DFT (LDA) run on CdHg2S3(11-20) (P3m1, No. 156), 6.3 Å film finished: calculated band gap = 1.03 eV
DFT (LDA) run on TiIrBr6 (C2/c, No. 15) finished: calculated band gap = 0.00 eV
vdW-DF2 run on CoPd (P-3m1, No. 164) finished: calculated band gap = 0.00 eV; vs measured: Pd0.5Co0.5 (alloy): band gap 0 eV (metallic, no gap)
PBE+D3(BJ) run on MnZnPCl (R3m, No. 160), two-dimensional (2D) nanosheet, 2 layers (remark: not the ground state) finished: calculated band gap = 0.00 eV
HSE06@PBE run on ordered Mg0.75Cd0.25F2 (P2/m, No. 10) finished: calculated band gap = 6.95 eV
DFT-HSE06 run on ScBiAl2O6 (P4_2/mcm, No. 132) finished: calculated band gap = 3.63 eV
DFT-HSE06 run on HfZrSi2O8 (C222, No. 21) finished: calculated band gap = 5.25 eV
r²SCANh run on magnesium metastannate (MgSnO3) (R32, No. 155) finished: calculated band gap = 3.53 eV; vs measured: MgSnO3 (phase not stated): optical gap 3.38 eV (film, direct allowed, spray-deposited from 1:1 Mg:Sn solution, annealed at 500 C, Tauc plot)
rev-vdW-DF2 run on Bi2SeTe2 (R3m, No. 160), two-dimensional (2D) nanosheet, 2 layers finished: calculated band gap = 0.52 eV; vs measured: Bi2SeTe2 (R-3m): band gap 0.3 eV (n-type)
HSE06@PBE run on Sn2Ge2SeS7, sheet finished: calculated band gap = 1.56 eV
DFT-r2SCAN run on BAlSb2 (R3m), (11-20) surface, 4.0 Å film finished: calculated band gap = 1.33 eV
DFT-HSE06 run on WMoS4 (C2/m), sheet, 1 layer finished: calculated band gap = 2.38 eV; vs measured: WMoS4 (alloy, P63/mmc): band gap 2.2 eV (1 layer, 300 K, scanning tunnelling spectroscopy)